First-principles data

Mg₂Zn₃SeTe₄ (R3m) by DFT-PBE -> E_form -0.64 eV per atom
Mo3TiN4 (R-3m) by DFT-PBEsol -> E_form -0.74 eV per atom
TaNbN (P4/nmm) by DFT-PBEsol -> E_form -0.84 eV per atom
B2 RuTi by DFT-r2SCAN -> E_form -0.85 eV per atom [measured: formation enthalpy = -154 kJ/mol (by calorimetry)]
HCrO₂ (Cmcm) by r2SCAN+rVV10 (remark: doubtful: it includes the strain energy of another functional's geometry) -> E_form -1.94 eV per atom [measured: Cr2O3(H2O) (phase not stated): formation enthalpy = -358 kcal/mol (298 K)]
C14 TaMn₂ by SevenNet-l3i5 (machine-learned potential) -> E_form -0.27 eV per atom [measured: formation enthalpy = -43 kJ/mol, or -0.15 eV per atom (give or take 0.026, by direct synthesis calorimetry)]
wurtzite AlSb by PBEsol+SOC (remark: doubtful: it includes the strain energy of another functional's geometry) -> E_form -0.10 eV per atom [measured: AlSb (F-43m): formation enthalpy = -50.4 kJ/mol (298 K, tabulated standard enthalpy)]
ZrTiGe₂ (R3̄m) by PET-OMAD-S (machine-learned potential) -> E_form -0.67 eV per atom
Hf₂Se₃Te (P2₁/m) by MACE-MPA-0+D3(BJ) (machine-learned potential) -> E_form -1.23 eV per atom
Sn₃Sb₄ (P6₃/m) by PBE+D3(BJ) -> E_form 0.11 eV per atom
Ta₂Co₁₂P₇ (P6̄) by WC (remark: doubtful: it includes the strain energy of another functional's geometry) -> E_form -0.70 eV per atom
Mo₂SSe₃ (P3m1) by rev-vdW-DF2 -> E_form -0.53 eV per atom